compound & space group & method & remark & result & experiment \\
\hline
O5 Se1 Y2 & Pnma, No. 62 & r²SCAN+rVV10 & - & ρ 4.76 g/cm^3; energy above the convex hull of competing phases 15 meV/atom; cohesive energy per atom 6.04 eV atom⁻¹ & - \\
C4 Mg2 N2 Zr5 & P$\bar{3}$m1, No. 164 & DFT (r2SCAN) & - & net spin moment 0.00 μB per atom & - \\
Cu5 K1 S3 & P4/nbm, No. 125 & DFT (r2SCAN) & - & net spin moment 0.00 μB per atom & - \\
ThB$_4$ (thorium tetraboride) & P4/mbm, No. 127 & DFT (PBE) & - & ρ 8.44 g/cm^3; energy above the convex hull of competing phases -143 meV/atom; cohesive energy per atom 6.88 eV atom⁻¹; DOS at the Fermi level 0.23 per eV per atom & density = 8.45 g/cm³ (tetragonal), cohesive energy = 6.38 eV per atom (tetragonal, atomization energy from thermochemical data at 298 K) \\
C15 HfMo$_2$ & - & DFT (PBE) & - & ΔH$_f$ -0.16 eV atom⁻¹ & formation enthalpy = -19.2 kJ/mol (powder, high-temperature direct synthesis calorimetry) \\
Pr6Pd13Cd4 & Im-3m & DFT (r2SCAN) & - & ΔH$_f$ -0.77 eV atom⁻¹ & - \\
(001) Br2 O2 Tl1 Y1 surface & P2$_1$/m, No. 11 & HSE06, with the vacuum from r²SCAN+rVV10 & - & HSE06 ionization potential 8.14 eV; electron affinity χ calculated with HSE06 5.62 eV & - \\
S/Cd co-doped CuI (S: 10^15.1 cm⁻³, Cd: 10^15 cm⁻³, growth temperature: 350 °C, anion share: 0.75) & - & VASP (PBEsol with hybrid band edges) & - & log10 p (cm^-3) 19.14; thermal ionisation energy of the acceptor 0.327 eV; log₁₀(compensating charge density/cm⁻³) 18.12; log10 of the solubility limit in cm⁻³ 18.38; supersaturation in energy terms -0.212 eV & - \\
C2 Cs2 O6 Zn1 & I$\bar{4}$2d, No. 122 & DFT (r2SCAN) & - & net spin moment 0.00 μB per atom & - \\
GaSe:Cd (N_Cd = 10^16.5 cm⁻³, T$_{growth}$ = 900 °C, anion share = 0) & - & our DFT code (r²SCAN) & - & log10 of the solubility limit in cm⁻³ 18.49; supersaturation in energy terms -0.607 eV & - \\
Ir1 Pt2 Ti1 & P4/nmm, No. 129 & DFT (r2SCAN) & - & ΔH$_f$ -0.75 eV atom⁻¹ & - \\
Si: silicon with 3 O and 1 Si added, structure 39cb1b & - & our DFT code (PBEsol) & - & energy relative to the starting structure -1.82 eV & - \\
F7 K1 Sc2 & Cmmm, No. 65 & DFT (r2SCAN) & - & ρ 3.11 g/cm^3; cohesive energy per atom 5.57 eV atom⁻¹ & - \\
NV⁻ center in 3C-SiC with two Sn cap atoms and C at the side site under (+0.5, +1, −2)% strain & - & our DFT code (PBE, 216 sites) & - & D 649.7 MHz; transverse zero-field splitting E 279 MHz; ¹³C isotropic hyperfine constant a at the C1 site 50.9 MHz & - \\
30 nm Ge layer doped with 3.1×10²⁰ cm⁻³ Ga on a substrate doped with 3×10¹⁷ cm⁻³ As after annealing at 750 °C for 0.19 s & - & r²SCAN solubilities by mass action, with pair-diffusion equations & - & surface concentration of electrically active dopant 30.9 10¹⁹ cm⁻³ & - \\
Ac1 Cu1 & Pnma, No. 62 & DFT (r2SCAN) & - & ρ 8.71 g/cm^3; energy above the convex hull of competing phases 15 meV/atom; cohesive energy per atom 3.84 eV atom⁻¹; DOS at the Fermi level 0.63 per eV per atom & - \\
P2 Se6 Sr2 & P2$_1$/c, No. 14 & r²SCAN+rVV10 & - & net spin moment 0.00 μB per atom & - \\
As1 Eu1 La1 Se1 & P4/mmm, No. 123 & DFT (PBEsol) & - & energy to promote an f electron to empty band states (Hubbard-I limit) 1.2 eV & - \\
SrBr$_2$ (strontium bromide) & Pnma, No. 62 & PBEsol, at the excited state's structure & - & depth of the Ce³⁺ 5d level below the conduction band minimum 1.46 eV & - \\
ErYIr2 & Fm-3m & DFT (r2SCAN) & 4f levels left out & calculated VBM–CBM gap 0.00 eV & - \\
Cu8 Pt1 & I4/mmm, No. 139 & DFT (r2SCAN) & - & net spin moment 0.00 μB per atom & - \\
Si co-doped with Zn (10^16.95 cm⁻³) and P (10^16.56 cm⁻³) and grown at 1100 °C & - & our DFT code (r²SCAN) & in holes, at the solubility limit & base-10 logarithm of the doping limit per cm³ 16.67 & - \\
Ir1 Zr2 & I4/mmm, No. 139 & DFT (PBE) & - & ΔH$_f$ -0.61 eV atom⁻¹ & - \\
Be1 Pt1 Sr1 & P2$_1$3, No. 198 & hybrid DFT (HSE06) & - & calculated VBM–CBM gap 0.00 eV & - \\
anion-first junction between In$_4$P$_3$As and underlying In$_2$PAs held at +0% strain & - & our DFT code (r²SCAN) & positive if it keeps its carrier in the second material & CB offset 0.151 eV & - \\
KTeF$_5$ (potassium pentafluorotellurate) & Pnma, No. 62 & hybrid DFT (HSE06) & - & calculated VBM–CBM gap 6.90 eV & - \\
4H-SiC:Al ([Al] = 10^20.35 cm⁻³, growth temperature 2200 °C, anion share 1) & - & HSE06 defect energies in mass action & - & log10 p (cm^-3) 19.46; log10 of the solubility limit in cm⁻³ 20.30; supersaturation in energy terms 0.0485 eV & - \\
Ba2 Sb2 Zn1 & Ibam, No. 72 & DFT (r2SCAN) & - & volume per atom 36.2 Å^3/atom & volume = 35.37 Å³/atom (200 K, diffraction) \\
Al1 Ga2 O6 Sc1 & Pna2$_1$, No. 33 & DFT (r2SCAN) & - & net spin moment 0.00 μB per atom & - \\
copper containing trace hafnium at 175 °C under an applied −1.5 GPa & - & PBEsol barriers and modes in the five-frequency model & positive pressure is hydrostatic tension & decimal logarithm of the solute diffusion coefficient in square centimetres per second -22.43 & - \\
O6 Pb1 Ti1 Zn2 & R3, No. 146 & r²SCAN+rVV10 & - & ρ 7.20 g/cm^3; cohesive energy per atom 4.81 eV atom⁻¹ & - \\
B3 O6 Sb1 & C2, No. 5 & DFT (r2SCAN) & - & volume per atom 11.1 Å^3/atom & - \\